Calculated properties

1. LiMg₂Ga intermetallic (space group Fm-3m, No. 225): r2SCAN volume 18.1 Å³/atom; vs measured: volume = 17.72 Å³/atom (diffraction)
2. Sc₇SiS₅ (space group Cmcm, No. 63): r2SCAN volume 18.5 Å³/atom
3. PtTl₂ intermetallic (space group I4/mcm, No. 140): r2SCAN volume 22.6 Å³/atom; vs measured: volume = 21.58 Å³/atom (diffraction)
4. YMgGa intermetallic (space group P-62m, No. 189): r2SCAN volume 22.5 Å³/atom; vs measured: volume = 22.47 Å³/atom (293 K, diffraction)
5. Cd4OS3 (space group P-43m): r2SCAN volume 22.8 Å³/atom
6. Hf₂Mn₃Ni intermetallic (space group R-3m, No. 166): r2SCAN volume 15.4 Å³/atom
7. Sc3TaN4 (space group Cmmm): r2SCAN volume 11.0 Å³/atom
8. delta-molybdenum mononitride (space group P6₃mc, No. 186): r2SCAN volume 10.0 Å³/atom; vs measured: volume = 10.01 Å³/atom (diffraction)
9. CdBaPF (space group P4/nmm, No. 129): r²SCAN+rVV10 volume 22.1 Å³/atom
10. ordered CdTe₀.₅Se₀.₅ (space group P-4m2, No. 115): r²SCAN+rVV10 volume 31.4 Å³/atom
11. magnesium chromium iridium boride (Mg₂CrIr₅B₂) (space group P4/mbm, No. 127): r2SCAN volume 12.9 Å³/atom
12. NbFe₄Au intermetallic (space group F-43m, No. 216): r²SCAN+rVV10 volume 13.3 Å³/atom